- Ca<sub>4</sub>PTe<sub>2</sub>Cl (I4/mmm): r2SCAN50 calculated minimum direct band gap 4.814 eV
- RbInSbH (P3m1): AM05 calculated minimum direct band gap 0.629 eV
- ZnS (P3m1): hybrid DFT (HSE06) calculated minimum direct band gap 3.427 eV; vs measured: ZnS (F-43m): band gap = 3.7 eV (295 K, optical transmission)
- SrZnO2 (R-3m), +2.4% biaxial strain in the (0001) plane: LC-ωPBE calculated minimum direct band gap 9.822 eV; vs measured: SrZnO2 (Pnma): band gap = 3.95 eV (nanostructure, optical absorption edge)
- GaAl<sub>2</sub>N<sub>3</sub> (P-3m1), under uniaxial strain of -1% in the [11-20] direction: hybrid DFT (HSE06) calculated minimum direct band gap 5.575 eV; vs measured: GaAl2N3 (alloy, P63mc): band gap = 4.87 eV (film, optical transmittance and reflectance)
- ordered Mg<sub>0.2</sub>Cd<sub>0.2</sub>Hg<sub>0.6</sub>S (R3m): DD-PBE0 calculated minimum direct band gap 1.004 eV
- InAuI<sub>2</sub> (C2/m): hybrid DFT (HSE06) calculated minimum direct band gap 1.985 eV
- ordered In<sub>0.5</sub>Ga<sub>0.5</sub>As<sub>0.25</sub>P<sub>0.75</sub> (Pmm2): hybrid DFT (HSE06) calculated minimum direct band gap 1.374 eV
- Mg2CdS3 (Cc): hybrid DFT (HSE06) calculated minimum direct band gap 3.589 eV
- CsIBr<sub>2</sub> (P6<sub>3</sub>/mmc): DD-RSH-CAM calculated minimum direct band gap 5.199 eV
- Be<sub>2</sub>Hg<sub>2</sub>ZnS<sub>5</sub> (I-4m2), under uniaxial strain of -2.4% in the [110] direction: DFT (PBEsol) calculated minimum direct band gap 0.953 eV
- ordered TlAuSe<sub>1.5</sub>S<sub>0.5</sub> (Amm2), [010] axis strained by +2.4%, remaining dimensions unchanged: hybrid DFT (HSE06) (remark: doubtful) calculated minimum direct band gap 1.292 eV
- SrCuAgGeS<sub>3</sub>Se (P1), under an applied pressure of 4 GPa: optB88-vdW calculated minimum direct band gap 0.737 eV
- Ga<sub>3</sub>PAs<sub>2</sub> (Pmm2): DFT (r2SCAN) calculated minimum direct band gap 1.344 eV
- wurtzite BeS (P63mc), +1% biaxial strain in the (0001) plane: hybrid DFT (HSE06) calculated minimum direct band gap 6.120 eV
- CsScS<sub>2</sub> (P6<sub>3</sub>/mmc), under uniaxial strain of -4.5% in the [1-100] direction: HISS calculated minimum direct band gap 3.766 eV, E<sub>strain</sub> 13.72 meV/atom, stress along the uniaxial loading direction (positive for tension) -3.800 GPa